* Mg2Pd4HgBi in P4/mmm: DFT (r2SCAN) net magnetic moment 0.00 μB per atom
* Be2AlF7 in R-3: DFT (r2SCAN) net magnetic moment 0.00 μB per atom
* TiV2Sb in P42/mmc: DFT (PBE) volume 15.9 Å³ per atom
* KBa2Ta3O10 in Amm2: r²SCAN+rVV10 shear modulus 50 GPa, Young's modulus 129 GPa
* Cs2PdAs2 in Cmcm: DD-r²SCANH with spin-orbit coupling calculated band gap 1.72 eV
* LiIn2SbO6 in R3: DFT (r2SCAN) volume 11.8 Å³ per atom
* TlBiHf2O6 in R3: r²SCANh calculated least direct gap 3.38 eV, density 9.93 g/cm³, energy above competing phases 77 meV/atom
* As in Cmmm: DFT (PBE) volume 20.6 Å³ per atom [experiment: As (R-3m): volume 21.52 Å³/atom (299 K, diffraction)]
* Sc2Bi in I4/mmm: DFT (r2SCAN) bulk modulus 62 GPa
* KTlCrCl4 in P21: r²SCAN+rVV10 largest atomic moment 3.41 μB, magnetisation 0.00 T, lead of parallel spins over the best other order -2.6 meV per magnetic atom
* (PI3)(P4O9) in R3m: r²SCAN+D4 volume 22.3 Å³ per atom
* ScPtAl2 in Cmcm: DFT (r2SCAN) density 7.06 g/cm³, cohesive energy 5.27 eV/atom, states at Fermi level 0.37 per eV per atom
* ordered Mg0.75Zn0.25S in P-43m: DFT (r2SCAN) density 2.53 g/cm³, energy above competing phases 35 meV/atom, cohesive energy 3.77 eV/atom
* SbF3 in Pnma: DFT (r2SCAN) volume 16.2 Å³ per atom [experiment: SbF3 (Ama2): volume 16.76 Å³/atom (diffraction)]
* LiBaScP2 in I-4m2: HSEsol volume 22.9 Å³ per atom
* KNiSnO4 in P2/c: DFT (r2SCAN) density 4.60 g/cm³, cohesive energy 4.46 eV/atom